Computed values

BiNa$_3$O$_4$ (I-42m) by LDA => volume 16.4 Å³/atom; vs measured: BiNa3O4 (P2/c): volume 13.08 Å³/atom (diffraction)
MoS$_4$Ti (P-6m2), +0.75% uniaxial strain along [1-100] by PBE+D3(BJ) (remark: doubtful: the average over energy may be far from the value at the Fermi level itself, and can even change the other way) => density of states within about 0.2 eV of the Fermi level 0.204 states/eV per atom